Simulation summary

AsBi2Ca2ClO12P2 (P1, #1) by r2SCAN -> bulk modulus 60 GPa
ZnBeSe2 (Pna21) by r2SCAN -> bulk modulus 72 GPa
AlB2O6Y (C2/c, #15) by r2SCAN -> bulk modulus 225 GPa
CuPt-ordered AsIn2Sb by r2SCAN+rVV10 -> bulk modulus 52 GPa
B12Be2Sc (Fm-3m, #225) by r2SCAN -> bulk modulus 230 GPa
Fe4Ir9Rh3 (P-42m, #111) by r2SCAN -> bulk modulus 295 GPa
Ca2S4Sn (Fdd2, #43) by r2SCAN+rVV10 -> bulk modulus 39 GPa
β-Ca2O4Si (P21/c, #14) by r2SCAN -> bulk modulus 109 GPa [experimental value: bulk modulus = 103 GPa (powder)]
CFeZr3 (Cmcm, #63) by r2SCAN -> bulk modulus 128 GPa
Ga2Sb2Zr5 (Cmce, #64) by r2SCAN -> bulk modulus 110 GPa
Al2FePd (P4/mmm, #123) by r2SCAN -> bulk modulus 148 GPa
NiPd2Zn (I4/mmm, #139) by r2SCAN -> bulk modulus 173 GPa